First-principles data

Measurements on undoped Sb2SeTe2 (R-3m) find a band gap of 0.34 eV (296 K, optical transmission). BEEF-vdW predicts that phosphorus on the tellurium site in tetradymite-type Sb2SeTe2 in R-3m, No. 166 (substituted fraction x = 1/14) has a calculated largest E_g near the Fermi energy of 0.216 eV and a calculated E_LUMO − E_HOMO of 0.000 eV.

PBEsol predicts that a neutral Si vacancy (site 1 of 2) in La8Si5As in I-4 (28-atom cell) has a mean density of states in a window of roughly ±0.4 eV centred on E_F of 0.811 states/eV per atom.

rev-vdW-DF2 predicts that MgIrRhAl in F-43m, No. 216 has a mean density of states in a window of roughly ±0.4 eV centred on E_F of 0.317 states/eV per atom.

SevenNet-l3i5 (machine-learned potential) predicts that a neutral missing tungsten atom in Nb4W2RuCu in R-3m, No. 166 (pure-element reservoirs, 32-atom supercell) has a formation energy E_f of 1.8 eV.

LDA gives germanium on the gallium site (next to 6 Cr, 4 Ga and 4 Mn) in Cr3MnGa2 in P4mm, No. 99 (substituted fraction x = 1/8) a mean density of states in a window of roughly ±0.4 eV centred on E_F of 0.820 states/eV per atom.

PBEsol gives CaMg5P4 in P-3m1, No. 164 a ΔH_f of -0.8 eV atom⁻¹.

HSE06 gives Cd2Al3InO8 in R-3m, No. 166 an elastic-constant Debye temperature T_D of 525.6 K.

SCAN+rVV10 predicts that a neutral N vacancy in TiNb3CN3 in Pm-3m (32-atom cell, from the pure elements) (remark: doubtful: it includes the strain energy of another functional's geometry) has a formation energy E_f of 2.1 eV.

PET-OMAD-S (machine-learned potential) gives Sc3Ru2PdIn3 in P-62m, No. 189 a ΔH_f of -0.5 eV atom⁻¹.

r2SCAN gives the Cd4HgS4Se(11-20) surface in R3m, No. 160 (t_film = 6.2 Å) a surface formation energy of 0.4 J/m2.

PBEsol gives Ca substituting for Y in Y2ScIn3Se6 in C2/m (1 in 6) a cell length a of 6.964 Å, a b-axis length of 12.03 Å, a unit-cell parameter c of 7.797 Å, an average of the 6 shortest interatomic distances from the doping site of 2.908 Å and a relative variation of the volume per atom of -0.863 %.

LDA predicts that SnGeSe2S in P2_1, No. 4 (remark: doubtful: it includes the strain energy of another functional's geometry) has a ΔH_f of -0.4 eV atom⁻¹.

PBEsol gives the Sr2TcO4(001) surface in I4/mmm, No. 139 (t_film = 6.4 Å) a mean density of states in a window of roughly ±0.2 eV centred on E_F of 0.362 states/eV per atom.

PBEsol predicts that La5Ru2Zn in Fmmm has a mean density of states in a window of roughly ±0.4 eV centred on E_F of 0.972 states/eV per atom.

r2SCAN+SOC predicts that sodium on the zirconium site in Sc3Zr in P-6m2, No. 187 (substituted fraction x = 1/9) has a mean density of states in a window of roughly ±0.4 eV centred on E_F of 1.483 states/eV per atom.

DD-r2SCANH gives indium on the hafnium site in HfSnO4 in I-4m2, No. 119 (substituted fraction x = 1/5) a calculated E_LUMO − E_HOMO of 0.000 eV, a net magnetic moment of the simulation cell (spin only) of 1 Bohr magnetons and a largest atomic spin magnetic moment of 0.314 Bohr magnetons.

r2SCAN predicts that a neutral missing niobium atom in TaNbRu4Rh2 in Pmm2, No. 25 (32-atom supercell) has a mean density of states in a window of roughly ±0.4 eV centred on E_F of 1.003 states/eV per atom.

HSE06 predicts that SrIrZn2 in R-3m, No. 166 has a calculated band gap of 0.0 eV.

MVS predicts that a neutral missing lead atom in Pb2CoTeO6 in C2/m, No. 12 (30-atom supercell) has a net magnetic moment of the simulation cell (spin only) of 11 Bohr magnetons and a largest atomic spin magnetic moment of 3.027 Bohr magnetons.

PBEsol predicts that molybdenum on the manganese site in MnAg3Se4 in I-42m, No. 121 (substituted fraction x = 1/4) has a mean density of states in a window of roughly ±0.4 eV centred on E_F of 0.412 states/eV per atom, a spin polarization near E_F of 49.21 %, a net magnetic moment of the simulation cell (spin only) of 7.081 Bohr magnetons and a largest atomic spin magnetic moment of 2.748 Bohr magnetons.

MGGAC predicts that platinum on the cobalt site in L21 Co2FeSi (substituted fraction x = 1/16) has a mean density of states in a window of roughly ±0.4 eV centred on E_F of 0.385 states/eV per atom, a spin polarization near E_F of -28.51 %, a net magnetic moment of the simulation cell (spin only) of 48.78 Bohr magnetons and a largest atomic spin magnetic moment of 3.203 Bohr magnetons.

r2SCAN predicts that Ga substituting for Hg (site 1 of 2) in MgCd3Hg2S6 in Cm (1 in 6) has a cell length a of 13.65 Å, a b-axis length of 4.159 Å, a unit-cell parameter c of 11.66 Å, an average of the 4 shortest interatomic distances from the doping site of 2.318 Å and a relative variation of the volume per atom of -0.474 %.

PET-MAD-S 1.6 (machine-learned potential) gives NbAu2 in Cmcm, No. 63 a lowest q = 0 optical phonon frequency ν_opt (minus sign if imaginary) of 69.87 1/cm.

optPBE-vdW predicts that arsenic on the antimony site in Sc4CuC2Sb in P-6m2, No. 187 (substituted fraction x = 1/4) (remark: doubtful: it includes the strain energy of another functional's geometry) has a substitution energy of -0.1 eV.

PBEsol predicts that the (001) surface of Hf2CrN3 in Immm (4.6 Å film) (remark: doubtful) has a mean density of states in a window of roughly ±0.2 eV centred on E_F of 0.533 states/eV per atom and a spin polarization near E_F of 35.05 %.

PBEsol predicts that a neutral missing arsenic atom in Ga2AlBAs4 in P-42m, No. 111 (pure-element reservoirs, 64-atom supercell) (remark: doubtful) has a formation energy E_f of 2.4 eV.

rev-vdW-DF2 predicts that a two-dimensional structure of niobium oxide dibromide (NbOBr2) in P-1, No. 2 (thickness of 2 layers) has an electron affinity (EA) of 5.1 eV.

PBEsol gives iridium on the platinum site in Ru2PtGa4 in I4/mmm, No. 139 (substituted fraction x = 1/4) a substitution energy of 0.1 eV.

r2SCAN gives neutral interstitial hydrogen in MgPd14In in P4/mmm, No. 123 (pure-element reservoirs, 32-atom supercell) a formation energy E_f of -0.1 eV.

r2SCAN+SOC gives the LaTa2Ru3(110) surface in P4/mmm, No. 123 (t_film = 8.9 Å) a mean density of states in a window of roughly ±0.2 eV centred on E_F of 0.934 states/eV per atom.

r2SCAN gives the WTi2SiC4(11-20) surface in P3m1, No. 156 (t_film = 4.8 Å) a surface formation energy of 2.0 J/m2.

r2SCAN+SOC predicts that Mg3Ga in Pm-3m, No. 221 has a calculated band gap of 0.0 eV.